Calculated properties

Q: What does GGA-PBEsol give for Ge2MnRuSc in I-4m2?
A: The V/N is 16.0 Å^3/atom.

Q: What does MACE-MPA-0 (machine-learned potential) give for moganite (SiO2) in C2/c (-1.6% biaxial strain in the (010) plane)?
A: The V/N is 13.3 Å^3/atom.
Experimentally, unstrained SiO2 (C2/c) has a volume of 12.67 Å³/atom (298 K, diffraction).

Q: What does HSE give for Co3Si5W in I-4m2?
A: The V/N is 13.0 Å^3/atom.

Q: What does GGA-PBEsol give for Hf2N7Ti3V2 in R3m?
A: The V/N is 9.7 Å^3/atom.

Task: estimate the SCAN+rVV10 result for PbSSeSr in R3m.
Answer: V/N 28.4 Å^3/atom

Task: estimate the rev-vdW-DF2 result for BrSbSe in P3m1.
Answer: V/N 29.8 Å^3/atom

Task: estimate the GGA-PBEsol result for Bi5SiS5 in C2/m.
Answer: V/N 25.9 Å^3/atom

Q: What does GGA-PBEsol give for Ag2Pd4Zn3 in Immm?
A: The V/N is 14.5 Å^3/atom.

Task: estimate the GGA-PBEsol result for LaO3Y in Imma (under biaxial strain of -2% in the (100) plane).
Answer: V/N 14.8 Å^3/atom

Task: estimate the MACE-MPA-0 (machine-learned potential) result for BiCa2O6Pb in R3 (under biaxial strain of -1% in the (10-10) plane).
Answer: V/N 14.8 Å^3/atom

Q: What does r²SCAN give for Ag5Si in Amm2 (under uniaxial strain of +3% in the [100] direction)?
A: The V/N is 17.1 Å^3/atom.

Q: What does HSE give for Ga2MgSSe3 in P1 (under uniaxial strain of +1% in the [001] direction)?
A: The V/N is 25.0 Å^3/atom.

Q: What does HSE06+D3(BJ) give for C14H10 in P2_1 (at 1.5 GPa)?
A: The V/N is 8.6 Å^3/atom.
Experimentally, C14H10 (P21) at ambient pressure has a volume of 10.09 Å³/atom (diffraction).

Task: estimate the GGA-PBEsol result for BiKLiTl in R3m.
Answer: V/N 32.5 Å^3/atom

Q: What does r2SCAN-L give for BaCoH6Na in F-43m?
A: The V/N is 11.9 Å^3/atom.

Task: estimate the SevenNet-0 (machine-learned potential) result for Ir2NiSn in P4/mmm.
Answer: V/N 15.2 Å^3/atom

Q: What does MACE-MPA-0 (machine-learned potential) give for AlAs2N2Sb3 in P3m1?
A: The V/N is 23.0 Å^3/atom.

Task: estimate the r²SCAN result for MoSi2 in P4/mmm.
Answer: V/N 15.8 Å^3/atom
As measured, MoSi2 (I4/mmm) has a volume of 13.42 Å³/atom (diffraction).

Q: What does MACE-MPA-0 (machine-learned potential) give for Al4V5 in I4/mmm (under biaxial strain of -0.5% in the (110) plane)?
A: The V/N is 14.1 Å^3/atom.

Task: estimate the rVV10 result for C4H4N8 in P2_1/c (at 0.5 GPa).
Answer: V/N 9.8 Å^3/atom
In the lab, C4H4N8 (P21/c) at ambient pressure shows a volume of 10.52 Å³/atom (293 K, diffraction).

Task: estimate the r²SCAN result for AgCa2GaS4 in Pmn2_1.
Answer: V/N 25.9 Å^3/atom

Q: What does HSE06+D3 give for Xe in Fm-3m?
A: The V/N is 72.4 Å^3/atom.

Task: estimate the r2SCAN+SOC result for Ga3La4 in R-3.
Answer: V/N 28.0 Å^3/atom

Q: What does PET-MAD-S 1.6 (machine-learned potential) give for F6GeMg in P-31c?
A: The V/N is 11.3 Å^3/atom.